DFT results

At the WC level, Ag2Ga2STe3 [C2] (at 3 GPa) shows a V/N of 26 Å3/atom.
According to PBEsol, ScCu4Cd [F-43m] has a ΔHf of -0.2 eV atom⁻¹.
According to optB88-vdW, Sn3Zn2SeSTe3 [Cm] (remark: doubtful: it includes the strain energy of another functional's geometry) has a ΔHf of -0.4 eV atom⁻¹.
According to LAK, Co5Pd [P-3m1] (at 5 GPa) has an electronic density of states near the Fermi level (within about 0.2 eV) of 0.681 states/eV per atom, a spin polarization near the Fermi level of -63.81 % and a highest spin moment of any atom of 2.015 Bohr magnetons.
According to PBEsol, Hf2CO [P4/mmm] has an electronic density of states near the Fermi level (within about 0.2 eV) of 0.328 states/eV per atom, a Fermi velocity averaged over the Fermi surface of 8.064 10⁵ m/s, a G_VRH of 138.7 GPa, an isotropic Young's modulus in the Voigt–Reuss–Hill (VRH) scheme of 350.8 GPa, a C11 of 414.0 GPa and a C12 of 235.2 GPa.
According to PBEsol, Ta2WMoP4 [Amm2] has a minimum optical phonon frequency ω_min at the Γ point (imaginary modes negative) of 102.8 cm⁻¹, a λep of 0.214 and an electron MFP at 300 K of 11.30 nm.
At the optB88-vdW level, NaMgSb [P4/nmm] shows a V/N of 28 Å3/atom. In experiments on it, the volume is 27.57 Å³/atom (diffraction).
At the AM05 level, WMo [Fd-3m] shows a ΔHf of 0.0 eV atom⁻¹.
At the SevenNet-0 (machine-learned potential) level, ZrHf2TaN4 [P2/m] shows a minimum optical phonon frequency ω_min at the Γ point (imaginary modes negative) of -134.0 cm⁻¹.
At the PET-OMAD-S (machine-learned potential) level, TiAgAl2 [P4/mmm] (remark: without LO-TO splitting) shows an ω_max(Γ) of 287 cm⁻¹.
According to r²SCAN, Sc2AgGa3 [Pmm2] (at 12 GPa) has a cell parameter a of 3.058 Å, a b-axis lattice constant of 4.292 Å, a length of lattice vector c of 7.395 Å, a ρ_calc of 6.963 g/cm³, an average nearest-neighbor distance of 2.586 Å and a d_min(Ga–first shell) of 2.441 Å.
At the PBEsol level, Pd3Zn [Pmmm] (on the lattice of Rh3Zn) (remark: doubtful: the average over energy may be far from the value at the Fermi level itself, and can even change the other way) shows an electronic density of states near the Fermi level (within about 0.2 eV) of 0.864 states/eV per atom.
According to rigid-ion Morse (force field), ZnO (-1.2% biaxial strain in the (10-10) plane) has a minimum optical phonon frequency ω_min at the Γ point (imaginary modes negative) of 110.6 cm⁻¹.
According to r²SCAN, PtPdNi2Si2 [P4mm] (+0.8% uniaxial strain along [001]) has a V/N of 13 Å3/atom.
According to PBEsol, SC16 GaAs [Pa-3] (+1.5% biaxial strain in the (111) plane) (remark: doubtful: differences from other cells or methods may come from unequal k-meshes, smearings or other settings; without LO-TO splitting) has an ω_max(Γ) of 244 cm⁻¹. When unstrained GaAs (F-43m) is measured, the highest zone-centre phonon is 267.5 cm⁻¹ (zone-centre TO phonon).
According to PBEsol+SOC, Fe3Pt3Sb2As [P-6] has an electronic density of states near the Fermi level (within about 0.2 eV) of 0.846 states/eV per atom, a highest spin moment of any atom of 2.712 Bohr magnetons and a magnitude of the largest atomic orbital magnetic moment of 0.063 Bohr magnetons.
According to LDA, CuInSi2O6 [R32] has an electronic density of states near the Fermi level (within about 0.2 eV) of 0.458 states/eV per atom.
At the vdW-DF3-opt1 level, SeOF2 [P2_1/m] shows a minimum optical phonon frequency ω_min at the Γ point (imaginary modes negative) of 56.83 cm⁻¹.
According to WC, SrIn3 [R-3m] has a theoretical Eg of 0.0 eV.
According to HSE06, Li2BaAsP [I4mm] has a theoretical Eg of 0.8 eV.
According to r²SCAN, Mg2STe [P3m1] (remark: without LO-TO splitting) has an ω_max(Γ) of 369 cm⁻¹.
According to r²SCAN, V4Cr [I4/m] has a cell parameter a of 6.620 Å, a length of lattice vector c of 2.928 Å, a ρ_calc of 6.618 g/cm³ and an average nearest-neighbor distance of 2.503 Å.
According to DD-r2SCANH+SOC, Ag2ScBO4 [I-4] has a theoretical minimum direct energy gap of 3.614 eV.
At the HSE06 level, CdBiSbTe [R3m] shows a me* of 0.21 m₀.